Computed values

Calculations on a freestanding sheet of HfSnSe$_{4}$ with PBE yield a work function Φ of 5.71 eV. Calculations on CoNi$_{3}$SiGe$_{3}$ in Pm, No. 6 with MACE-MPA-0 (machine-learned potential) yield an E$_{form}$ of -0.35 eV atom⁻¹. Calculations on CdAl$_{5}$ in P2/m, No. 10 with PBE yield a length of lattice vector a of 5.117 Å, a lattice constant b of 2.892 Å, a c of 7.198 Å, a crystallographic density D$_{x}$ of 3.858 g cm⁻³, an average distance from each atom to its closest neighbor of 2.837 Å and a lattice parameter β (conventional cell) of 91.74 degrees. With PBE, we obtain for lithium nickel dioxide (LiNiO$_{2}$) in Imma, No. 74 an E$_{form}$ of -1.25 eV atom⁻¹. As measured, LiNiO2 (R-3m) has a formation enthalpy of -593.2 kJ/mol (powder, 298 K, high-temperature oxide melt drop solution calorimetry). Calculations on HfTiSi$_{4}$ in Amm2, No. 38 (-1.2% biaxial strain in the (010) plane) with PBE yield a length of lattice vector a of 3.573 Å, a lattice constant b of 3.643 Å, a c of 13.96 Å, a crystallographic density D$_{x}$ of 6.189 g cm⁻³, an average distance from each atom to its closest neighbor of 2.529 Å and a minimum distance from Hf to its nearest neighbors of 2.668 Å. Calculations on LuScO3 in P3m1 with MACE-MPA-0 (machine-learned potential) yield an E$_{form}$ of -3.67 eV atom⁻¹. With rigid-ion Morse (force field), we obtain for GeSi2O6 in C2 (-0.5% biaxial strain in the (001) plane) an energy relative to the unstrained structure of 0.160 meV per atom and an average in-plane stress (σ$_{xx}$ + σ$_{yy}$)/2 (tensile > 0) of -0.369 GPa. With PBE, we obtain for SnGeHf$_{2}$O$_{8}$ in Cmm2, No. 35 an E$_{form}$ of -2.47 eV atom⁻¹.